* Sr2TeBr2 [P-3m1, trigonal]: r2SCAN+D3(BJ) atomic volume 35.1 Å^3/atom
* alpha-Ti [P63/mmc], -1.2% biaxial strain in the (10-10) plane: HISS atomic volume 16.9 Å^3/atom; vs experimental value: unstrained Ti (P63/mmc): volume = 17.64 Å³/atom (diffraction)
* MoWGe4 [Cmmm, orthorhombic]: rev-vdW-DF2 atomic volume 15.7 Å^3/atom
* TiCoNiAl [Pmmm, orthorhombic]: OFR2 atomic volume 12.2 Å^3/atom
* full-Heusler FeCo2Ga, under biaxial strain of +2.4% in the (001) plane: r2SCAN meta-GGA atomic volume 11.7 Å^3/atom; vs experimental value: unstrained FeCo2Ga (Fm-3m): volume = 11.80 Å³/atom (diffraction)
* Ti4CO [P2/m, monoclinic]: r2SCAN meta-GGA atomic volume 12.6 Å^3/atom
* Mg2CdHgSe4 [I-4, tetragonal]: AM05 atomic volume 27.6 Å^3/atom
* stannite Cu2CdGeSe4 [I-42m, tetragonal]: DFT-LDA atomic volume 22.1 Å^3/atom
* CdPbGeO4 [Pmc21, orthorhombic], under biaxial strain of +1.6% in the (100) plane: r2SCAN meta-GGA atomic volume 14.3 Å^3/atom
* HfThCl8 [I-4m2], +1.5% biaxial strain in the (110) plane: r2SCAN+D3(BJ)-ATM atomic volume 25.3 Å^3/atom
* K4SSe [P4/mmm]: MS2 atomic volume 35.4 Å^3/atom
* Ga3AlNSb2As [Pm, monoclinic]: PET-MAD-S 1.6 (machine-learned potential) atomic volume 21.8 Å^3/atom
* ZrAuGa [F-43m, cubic]: r2SCAN-L atomic volume 20.7 Å^3/atom
* CaZn2O3 [P63mc, hexagonal]: DFT (PBEsol) atomic volume 13.4 Å^3/atom
* Al2TaNbO8 [Immm, orthorhombic]: SevenNet-l3i5 (machine-learned potential) atomic volume 10.6 Å^3/atom
* V2CSn MAX phase: SOGGA11 atomic volume 14.2 Å^3/atom
* KAg2SbSe4 [I-42m], -0.5% biaxial strain in the (100) plane: r2SCAN-L atomic volume 29.5 Å^3/atom
* GaNbO4 [F-43m, cubic]: r2SCAN meta-GGA atomic volume 25.0 Å^3/atom; vs experimental value: GaNbO4 (C2): volume = 12.59 Å³/atom (diffraction)
* AgAlSe2 [P-4m2, tetragonal]: DFT (PBEsol) atomic volume 24.1 Å^3/atom; vs experimental value: AgAlSe2 (I-42d): volume = 23.83 Å³/atom (diffraction)
* Zn3SSeTe [Cm, monoclinic]: DFT (PBEsol) atomic volume 22.9 Å^3/atom
* Co2FeAl [Fm-3m, cubic], uniaxially strained by -1.2% along [001]: r2SCAN meta-GGA atomic volume 11.3 Å^3/atom
* V2MoPd [P4/mmm, tetragonal]: vdW-DF2 atomic volume 15.6 Å^3/atom
* Cd2HgSTe2 [Cm, monoclinic]: Stillinger-Weber (force field) atomic volume 30.6 Å^3/atom
* Y2CuAu [Fm-3m]: DFT-LDA atomic volume 20.7 Å^3/atom
* Cu2TeBr6 [R-3, rhombohedral]: r2SCAN+rVV10 atomic volume 27.7 Å^3/atom
* BaAs2Sb [C2/m]: r2SCAN meta-GGA atomic volume 31.1 Å^3/atom
* RbCl2 [C2/m]: r2SCAN meta-GGA atomic volume 35.9 Å^3/atom
* Ti5Mo3 [Im-3m, cubic]: r2SCAN-L atomic volume 16.1 Å^3/atom
* Ti2Rh [I4/mmm, tetragonal]: DFT (PBEsol) atomic volume 14.8 Å^3/atom
* Zr4AgGa [I422]: DFT (PBEsol) atomic volume 20.1 Å^3/atom
* ZrTi3Te8 [R-3m, rhombohedral], uniaxially strained by -1% along [1-100]: r2SCAN+D3(BJ) atomic volume 28.8 Å^3/atom
* Y2ZnAl [Fm-3m, cubic]: HSE06 hybrid DFT atomic volume 23.3 Å^3/atom